Calculated properties

U3As4 (I-43d, No. 220) was studied in PET-OMat-S (machine-learned potential) (remark: without LO-TO splitting), where its highest-frequency Γ mode without LO–TO splitting equals 196 cm⁻¹.
ordered AuAlSe0.5S1.5 (C2, No. 5) was studied in DFT (PBEsol) (remark: without LO-TO splitting), where its highest-frequency Γ mode without LO–TO splitting equals 421 cm⁻¹.
TlHF2 (R-3m, No. 166) was studied in DFT (PBEsol) (remark: doubtful; without LO-TO splitting), where its highest-frequency Γ mode without LO–TO splitting equals 1680 cm⁻¹.
caesium tetrafluoroargentate(III) (P4/mmm, No. 123) was studied in SevenNet-0 (machine-learned potential) (remark: without LO-TO splitting), where its highest-frequency Γ mode without LO–TO splitting equals 473 cm⁻¹.
Within DFT (PBEsol), Zr4GaSi (I422, No. 97) (remark: without LO-TO splitting) is found to have a highest-frequency Γ mode without LO–TO splitting of 315 cm⁻¹.
Within r2SCAN meta-GGA, LiBi4Nb3O14 (C2/c, No. 15) (remark: without LO-TO splitting) is found to have a highest-frequency Γ mode without LO–TO splitting of 851 cm⁻¹.
Within DFT (PBEsol), ordered LaIn0.5Ga0.5CO (P3m1, No. 156) (remark: without LO-TO splitting) is found to have a highest-frequency Γ mode without LO–TO splitting of 584 cm⁻¹.
Within DFT (PBEsol), Au2CuSn (P4/mmm, No. 123) (remark: without LO-TO splitting) is found to have a highest-frequency Γ mode without LO–TO splitting of 147 cm⁻¹.
Cd2Hg4S3Se3 (P3m1, No. 156) was studied in r2SCAN meta-GGA (remark: without LO-TO splitting), where its highest-frequency Γ mode without LO–TO splitting equals 275 cm⁻¹.
Zn2Si (Fm-3m) was studied in PET-OMAD-S (machine-learned potential) (remark: without LO-TO splitting), where its highest-frequency Γ mode without LO–TO splitting equals 233 cm⁻¹.
LiRhSe2 (R-3m, No. 166) was studied in DFT (PBEsol) (remark: without LO-TO splitting), where its highest-frequency Γ mode without LO–TO splitting equals 230 cm⁻¹.
Within MACE-MPA-0 (machine-learned potential), Sc9Al3O2 (P-3m1, No. 164) (remark: without LO-TO splitting) is found to have a highest-frequency Γ mode without LO–TO splitting of 399 cm⁻¹.
Within DFT (PBEsol), TaPt (Pm-3m) (remark: without LO-TO splitting) is found to have a highest-frequency Γ mode without LO–TO splitting of 39 cm⁻¹.
Ga4BAs3Sb2 (Cm, No. 8) was studied in DFT (PBEsol) (remark: without LO-TO splitting), where its highest-frequency Γ mode without LO–TO splitting equals 583 cm⁻¹.
Within SevenNet-0+D3(BJ) (machine-learned potential), RbAgSiH6 (P312, No. 149) (remark: without LO-TO splitting) is found to have a highest-frequency Γ mode without LO–TO splitting of 1601 cm⁻¹.
ZrTl2Ga (I4/mmm, No. 139) was studied in HSE06 hybrid DFT (remark: without LO-TO splitting), where its highest-frequency Γ mode without LO–TO splitting equals 169 cm⁻¹.
InGa3BP5 (R3m, No. 160) was studied in DFT (PBEsol) (remark: without LO-TO splitting), where its highest-frequency Γ mode without LO–TO splitting equals 716 cm⁻¹.
Within MACE-MPA-0 (machine-learned potential), Fe5Ni6Ga (C2/m, No. 12) (remark: without LO-TO splitting) is found to have a highest-frequency Γ mode without LO–TO splitting of 263 cm⁻¹.
RbYS2 (R-3m, No. 166) (sheared by +1.2% between the [11-20] and [0001] axes) was studied in DFT (PBEsol) (remark: without LO-TO splitting), where its highest-frequency Γ mode without LO–TO splitting equals 269 cm⁻¹.
C30H32N2O2 (P-1, No. 2) (at p = 2 GPa) was studied in rVV10 (remark: without LO-TO splitting), where its highest-frequency Γ mode without LO–TO splitting equals 3128 cm⁻¹.
Within PET-OMAD-S (machine-learned potential), ZrGaZn2 (I4/mmm, No. 139) (remark: without LO-TO splitting) is found to have a highest-frequency Γ mode without LO–TO splitting of 229 cm⁻¹.
Within DFT (PBEsol), Mn4Fe2GaGe (Pmmm, No. 47) (remark: without LO-TO splitting) is found to have a highest-frequency Γ mode without LO–TO splitting of 317 cm⁻¹.
Within DFT (PBEsol), 2H delafossite copper(I) gallium oxide (+2% strain applied along the [0001] axis) (remark: without LO-TO splitting) is found to have a highest-frequency Γ mode without LO–TO splitting of 712 cm⁻¹. In experiments on unstrained CuGaO2 (rhombohedral delafossite, R-3m), the highest zone-centre phonon is 729 cm⁻¹ (Raman spectroscopy).
Within HSE06+D3(BJ), OsO2F4 (P61, No. 169) (remark: without LO-TO splitting) is found to have a highest-frequency Γ mode without LO–TO splitting of 1073 cm⁻¹.
Within BEEF-vdW, BaSrHgGe (F-43m, No. 216) (remark: without LO-TO splitting) is found to have a highest-frequency Γ mode without LO–TO splitting of 99 cm⁻¹.
LuCr4Cu3O12 (Im-3, No. 204) was studied in SevenNet-0 (machine-learned potential) (remark: without LO-TO splitting), where its highest-frequency Γ mode without LO–TO splitting equals 538 cm⁻¹.
FePt6Cu (P4/mmm) was studied in PET-OMat-S (machine-learned potential) (remark: without LO-TO splitting), where its highest-frequency Γ mode without LO–TO splitting equals 195 cm⁻¹.
Within WC, LiYNiSn (F-43m, No. 216) (remark: without LO-TO splitting) is found to have a highest-frequency Γ mode without LO–TO splitting of 372 cm⁻¹.
CoNi3Cu4 (R3m, No. 160) was studied in MACE-MPA-0 (machine-learned potential) (remark: without LO-TO splitting), where its highest-frequency Γ mode without LO–TO splitting equals 264 cm⁻¹.
SrAuO2 (R-3m) was studied in HSE06 hybrid DFT (remark: without LO-TO splitting), where its highest-frequency Γ mode without LO–TO splitting equals 687 cm⁻¹.
NaIrS2 (P-3m1) was studied in MACE-MPA-0+D3(BJ) (machine-learned potential) (remark: without LO-TO splitting), where its highest-frequency Γ mode without LO–TO splitting equals 311 cm⁻¹.
YSn2N3 (I4/mmm, No. 139) was studied in PET-OMAD-S (machine-learned potential) (remark: without LO-TO splitting), where its highest-frequency Γ mode without LO–TO splitting equals 394 cm⁻¹.